ordered GaSe₀.₁₂₅S₀.₈₇₅ (space group P3m1) | RPBE+D3 | calculated band gap 1.6 eV
Rb₃FeAs₂O₈ (space group C2/m) | DFT (r2SCAN) | net spin moment 0.0 μB per atom
Cr3Si-type Nb₃Sb, ε_biax = -2.4% in the (001) plane | AM05 | volume 17 A^3/atom [measured: unstrained Nb3Sb (Pm-3n): volume 18.19 Å³/atom (diffraction)]
GeSiP₂O (space group Cc) | SevenNet-l3i5 (machine-learned potential) | volume 18 A^3/atom
Ge₂SiP₃, two-dimensional crystal, ε_biax = +1.5% in plane | DFT-PBE | calculated band gap 1.6 eV
AlBAs2 (space group R3m), +1.2% uniaxial strain along [1-100] | DFT-PBE | calculated direct band gap 0.344 eV
ZrAu₂ (space group I4/mmm) | WC | electronic density of states near the Fermi level (within about 0.2 eV) 0.545 states/eV per atom | mean Fermi velocity ⟨v_F⟩ 2.495 10⁵ m/s
Be₄AgZn (space group F4̄3m) | PET-OMat-S (machine-learned potential) | volume 10 A^3/atom
strontium titanate (space group Amm2), +1.6% axial strain along [100] at fixed cross-section | hybrid DFT (HSE06) | calculated direct band gap 3.794 eV [measured: unstrained SrTiO3 (cubic perovskite, Pm-3m): smallest direct gap 3.75 eV]
CoNiGeSi (space group P2₁), ε_biax = +1% in the (001) plane | DFT-PBE | distance from germanium to the furthest atom in its first coordination sphere 2.910 Å | out-of-plane strain ε_⊥ for the (001) orientation -1.048 %
GaAlNP (space group R3m), at a pressure of 10 GPa | PBE0 | calculated direct band gap 0.937 eV
α-Zr (space group P63/mmc) | DFT (r2SCAN) | lowest zone-center optical phonon frequency (negative if imaginary) 89.20 1/cm